First-principles data

Formula & Space group & System & Theory & Remark & Result & experimental value \\
\hline
LaO$_{12}$Si$_2$Y$_4$ & C2/m, #12 & - & SevenNet-0 (machine-learned potential) & doubtful: the cell and its end members may not have kept one structure & energy of mixing from Y5Si2O12 and La5Si2O12 in the C2/m structure -5.112 meV/atom & - \\
BHf$_3$N$_2$ & Immm, #71 & -2.25% biaxial strain parallel to (001), zero out-of-plane strain & CHGNet 0.3.0 (machine-learned potential) & - & energy relative to the unstrained cell 25.39 meV/atom; mean in-plane stress, positive in tension -14.77 GPa & - \\
Mg$_2$Ti$_3$ & R$\bar{3}$m, #166 & -0.8% (0001) biaxial strain & r²SCAN & - & lattice constant a 4.705 Å; lattice constant c 14.62 Å; density 3.416 g/cm³; mean distance to the nearest neighbour 2.874 Å; shortest distance from Ti to its first shell of neighbours 2.865 Å; longest distance from Ti to its first shell of neighbours 2.982 Å & - \\
GeInRu$_3$Si & I4/mmm, #139 & - & r²SCAN & - & volume 14 Å³/atom & - \\
AlCo$_3$Ga$_2$ & P4/mmm, #123 & - & optB88-vdW & - & volume 12 Å³/atom & - \\
ScGaAl2N4 & P-42m & -1.5% uniaxial strain along [001] & r²SCAN & - & volume 12 Å³/atom & - \\
MgO$_4$S & I$\bar{4}$, #82 & - & B1WC & - & calculated smallest direct gap 7.442 eV & - \\
ordered Hg$_{0.25}$Mg$_{0.75}$S$_{0.25}$Te$_{0.75}$ & P3m1, #156 & - & GGA-PBEsol & - & calculated smallest direct gap 0.601 eV & - \\
WAl5 & R32 & - & AM05 & - & volume 15 Å³/atom & - \\
Au$_2$CuSi & P4/mmm, #123 & - & rSCAN & doubtful: it includes the strain energy of another functional's geometry & formation energy 0.2 eV/atom & - \\
OTa$_6$ & C2/m, #12 & +2.4% (001) biaxial strain & GGA-PBEsol & - & volume 16 Å³/atom & - \\
MnNi2Pt9 & P-3m1 & - & GGA-PBEsol & - & bulk modulus 262 GPa & - \\
InSbSeTe$_2$ & C2/m, #12 & - & rVV10 & - & formation energy -0.3 eV/atom & - \\
B2 AlRu & Pm$\bar{3}$m, #221 & under +4.5% shear between [001] and [110] & r²SCAN & - & lowest optical phonon at the zone centre (negative if imaginary) 294.0 cm⁻¹ & - \\
ordered ZnGe$_{0.5}$Si$_{0.5}$P$_2$ & I$\bar{4}$, #82 & keeping the Zn$_2$GeSiAs$_4$ lattice & HSE & - & calculated band gap 1.8 eV & - \\
CdK$_2$O$_2$ & I4/mmm, #139 & - & GGA-PBEsol & - & elastic constant C33 100.5 GPa; elastic constant C44 9.57 GPa; Poisson's ratio (Hill average) 0.302; longitudinal speed of sound in a polycrystal 3.860 km/s; transverse speed of sound in a polycrystal 2.054 km/s; elastic Debye temperature 248.5 K & - \\
BaGe2O5 & C2/c & - & HSE & - & calculated band gap 4.0 eV & - \\
O$_3$SiZn & R3c, #161 & - & r²SCAN & - & electron effective mass 0.34 m_e & - \\
alpha-nitrogen (N) & - & at a pressure of 4.5 GPa & PBEsol+D3(BJ) & without LO-TO splitting & highest zone-center phonon 2373 cm-1 & N2 (Pa-3) at ambient pressure: highest zone-centre phonon = 2328 cm⁻¹ (Raman) \\
CoCuTi$_2$ & Imm2, #44 & - & EAM (force field) & - & volume 14 Å³/atom & - \\
InGaZnO4 & R3m & +2% biaxial strain in the (0001) plane & r²SCAN & - & lattice constant a 3.386 Å; lattice constant c 25.31 Å; density 6.224 g/cm³; mean distance to the nearest neighbour 1.990 Å; shortest distance from O to its first shell of neighbours 1.933 Å; longest distance from O to its first shell of neighbours 2.217 Å & InGaZnO4 (R-3m): density = 6.1 g/cm³ (single crystal, epitaxial film, X-ray reflectivity) \\
PtRu$_7$ & Fmm2, #42 & - & DFT-LDA & - & density of states within about 0.2 eV of the Fermi level 0.828 states/eV per atom & - \\
Ba$_2$ClH$_3$ & P$\bar{3}$m1, #164 & - & SevenNet-0 (machine-learned potential) & - & volume 21 Å³/atom & - \\
BCo$_2$ & I4/mcm, #140 & +0.8% (001) biaxial strain & GGA-PBEsol & - & lowest optical phonon at the zone centre (negative if imaginary) 165.7 cm⁻¹ & - \\
AcBrS & P4/nmm, #129 & +2.4% uniaxial deformation along [001] & r²SCAN & - & volume 33 Å³/atom & - \\
TaRuPtPd & Pmmm & - & GGA-PBEsol & doubtful: differences from other cells or methods may come from unequal k-meshes, smearings or other settings & lowest optical phonon at the zone centre (negative if imaginary) 104.0 cm⁻¹ & - \\
C$_4$TaV$_2$W & P2/m, #10 & - & HSE & - & formation energy -0.4 eV/atom & - \\
F$_2$FrK & R$\bar{3}$m, #166 & - & GGA-PBEsol & - & static dielectric constant 9 & - \\
ordered In$_{0.2}$Al$_{0.8}$Sb$_{0.2}$As$_{0.8}$ & Imm2, #44 & +0.5% (001) biaxial strain & GGA-PBEsol & - & volume 25 Å³/atom & - \\
CGeSi$_4$Sn$_2$ & Cmm2, #35 & - & MS2 & doubtful: it includes the strain energy of another functional's geometry & formation energy 0.4 eV/atom & - \\
CoIn2 & P4/mmm & - & BEEF-vdW & - & lowest optical phonon at the zone centre (negative if imaginary) 70.68 cm⁻¹ & - \\
MgZrNi2 & Fm-3m & +1.5% shear strain between [001] and [110] & r²SCAN & - & density of states within about 0.2 eV of the Fermi level 0.688 states/eV per atom; mean Fermi velocity 4.820 10⁵ m/s; energy relative to the unstrained cell 0.727 meV/atom; shear stress 1.006 GPa & - \\